We ran r2SCAN+D3(BJ)-ATM on Rh2O3(II)-type In<sub>2</sub>O<sub>3</sub> ((001) biaxial strain, ε = +4.5%) and found that its average volume per atom is 12.9 Å³/atom. In experiments on unstrained In2O3 (R-3c), the volume is 12.61 Å³/atom (diffraction).

We ran HSE06+D3 on γ-H4NBr (P4/nmm) (-0.75% uniaxial strain along [100]) and found that its average volume per atom is 11.2 Å³/atom. As measured, unstrained H4NBr (P4/nmm) has a volume of 11.70 Å³/atom (diffraction).

When Fr2Cs3HBr4 (Cm) is calculated with r2SCAN+D4, the average volume per atom is 46.7 Å³/atom.

When Co1 Cu1 Si2 Sr2 (P-4m2, #115) is calculated with r²SCAN, the average volume per atom is 23.8 Å³/atom.

We ran MACE-MPA-0 (machine-learned potential) on Cu4 Hf1 Pd1 (F-43m, #216) and found that its average volume per atom is 13.7 Å³/atom.

We ran HSE06 on Nb2 Ta3 (C2/m, #12) and found that its average volume per atom is 18.0 Å³/atom.

When LiMgPdSn (F-43m) is calculated with revTPSS, the average volume per atom is 16.6 Å³/atom. Experimentally, it has a volume of 16.54 Å³/atom (diffraction).

We ran WC on Sr2ScWS3O3 (Cm) and found that its average volume per atom is 17.6 Å³/atom.